Computed values

Ag2CuAl9 in P4/mmm, neutral B interstitial defect, supercell of 24 atoms | revPBE (remark: doubtful) | electronic density of states near the Fermi level (within about 0.4 eV): 0.349 states/eV per atom
MnCoSi in Pnma | PBEsol | a-axis lattice constant: 5.611 Å | cell length b: 3.603 Å | unit cell dimension c: 6.783 Å | mass per unit volume: 6.876 g/cc | mean nearest-neighbor separation: 2.310 Å | min. internuclear distance: 2.231 Å; vs observed: a = 5.819, b = 3.691, c = 6.853 Å (diffraction, on the paper's own axes)
WSiC2 in P63mc, (11-20) surface, 4.7 Å film | PBE | mean nearest-neighbor separation: 1.881 Å | film thickness (nucleus to nucleus): 3.220 Å | min. internuclear distance: 1.823 Å
ordered Si1.5Sn0.25Ge0.25C in P1 | PBEsol | mean Sn–neighbor distance (4 nearest neighbors): 2.529 Å
ordered Si0.5Ge0.5 in Cm | r2SCAN | calculated largest energy gap near the Fermi level: 0.705 eV | calculated energy gap between occupied and unoccupied states: 0.705 eV; vs observed: Si0.5Ge0.5 (alloy, amorphous): optical gap 1.43 eV (film, hydrogenated a-Si,Ge:H, about 50 at.% Ge, magnetron sputtered, Tauc plot)
Ti2HgSn, (110) surface slab, ~7 Å slab cut parallel to {101} of the tetragonal parent structure, with Pb occupying the outermost Hg sites | PBE | electronic density of states near the Fermi level (within about 0.2 eV): 0.913 states/eV per atom
ordered Cs0.25K0.75AgO in Imm2 | mBJ | hole effective mass m_h* harmonically averaged over directions: 1.731 m_e
MgGeN2 (11-20) in P3m1, 8.1 Å thick film | PBE+D3(BJ) (remark: doubtful: it includes the strain energy of another functional's geometry) | surface energy γ: 1.48 J m-2
YGa4AlN6 in P3m1, C replacing N (site 6 of 6), 16.7% C-doped | r2SCAN (remark: doubtful) | total spin magnetic moment of the cell: 0.360 μB | highest spin moment of any atom: 0.088 μB
GeSi2 in C2/m, neutral Si antisite on the Ge site, supercell of 36 atoms | PBE | calculated largest energy gap near the Fermi level: 0.619 eV | calculated energy gap between occupied and unoccupied states: 0.619 eV
BaLi2GeSe4 in I-42m | PBEsol | calculated band gap: 1.20 eV; vs observed: band gap 2.4 eV (tetragonal)
Cs2S3 (100) in Cmc21, 15.1 Å thick film | PBEsol | mean nearest-neighbor separation: 2.598 Å | film thickness (nucleus to nucleus): 14.38 Å | min. internuclear distance: 2.062 Å